Computed values

optB86b-vdW predicts that niobium has an average DOS within approximately ±0.2 eV of the Fermi level of 1.551 states/eV per atom and a mean carrier speed at the Fermi energy of 5.511 10⁵ m/s.

MACE-MPA-0 (machine-learned potential) gives ordered Ba₀.₅Sr₀.₅TiO₃ (Fm3̄m) a bulk elastic modulus of 174 GPa.

GLLB-SC predicts that In₂AlN₃ (P3̄m1) has a theoretical E_g (direct) of 1.788 eV.

GFN1-xTB (tight binding) predicts that Ga₅AlN₆ (P31m) (+3% biaxial strain in the (0001) plane) has a volume of 13.4 A^3/atom.

PBE+D3(BJ) gives ordered Mg₀.₅Cd₀.₅Se₀.₇₅Te₀.₂₅ (Pmm2) (remark: doubtful: it includes the strain energy of another functional's geometry) an E_form of -0.79 eV per atom.

PBE gives Nb2WMo (Pmm2) (at 12 GPa) a volume of 16.1 A^3/atom.

SevenNet-l3i5 (machine-learned potential) predicts that FeCoB₂ (P2₁/m) (remark: without LO-TO splitting) has an ω_max(Γ) of 611 cm^-1.

Experimentally, CsI (Pm-3m) has a volume of 47.62 Å³/atom (diffraction). PBEsol predicts that B1 cesium iodide has a volume of 55.6 A^3/atom.

PBE predicts that Ba₂Mn₃Fe₁₂Ga₂ (R3̄m) has a total magnetic moment per atom of 1.40 Bohr magnetons per atom.

In experiments on unstrained GaN (zincblende, F-43m), the static permittivity is 9.4 (300 K). PBE predicts that zinc-blende GaN (F-43m) (+1.5% uniaxial strain along [111]) has a total (electronic + ionic) dielectric constant of 11.3.

PBEsol gives an ultrathin sheet of ScSbSe₂Te a lowest zone-center optical phonon frequency (negative if imaginary) of 59.99 cm^-1.

In the lab, unstrained MoSe2 (P63/mmc) shows a smallest direct gap of 1.57 eV (300 K, A exciton transition energy, exciton binding not added). r2SCAN0 predicts that 3R-MoSe2 (R3m) (+1.5% biaxial strain in the (0001) plane, other dimensions held) has a theoretical E_g (direct) of 2.521 eV.

PBE+rVV10L gives nickel nitride (P6₃22) (+2% biaxial strain in the (0001) plane, other dimensions held) an average DOS within approximately ±0.2 eV of the Fermi level of 0.617 states/eV per atom, an E(ε) − E(0) of 10.37 meV/atom and a mean in-plane stress (negative in compression) of 8.070 GPa.

PBE predicts that ZrTi3VN5 (I4mm) has a volume of 10.0 A^3/atom.

PBE predicts that Ga2Al3N4As (R3m) has a volume of 13.0 A^3/atom.

PBE gives ordered Ge₀.₃₇₅Si₀.₆₂₅ (P3m1) (-3% biaxial strain in the (0001) plane, other dimensions held) an E(ε) − E(0) of 26.98 meV/atom and a mean in-plane stress (negative in compression) of -7.079 GPa.